Simulation summary

RbAuSe (Cmcm) by r2SCAN → cell volume per atom 33.0 A^3/atom; vs experiment: volume 31.76 Å³/atom (diffraction)
yttrium ruthenium gallium carbide (YRu2Ga2C) (P4/mmm, No. 123) by SevenNet-0 (machine-learned potential) → bulk modulus 162 GPa
Pb7Sn3 (C2/m), -2% biaxial strain in the (001) plane by r2SCAN (remark: doubtful) → E_strain 4.264 meV atom⁻¹
Mg-Cd-Pt-Au compound Mg5CdPt4Au2 (I4/mmm, No. 139), at 5 gigapascals by MACE-MPA-0 (machine-learned potential) → lowest zone-centre optic mode frequency (negative when imaginary) 60.44 cm⁻¹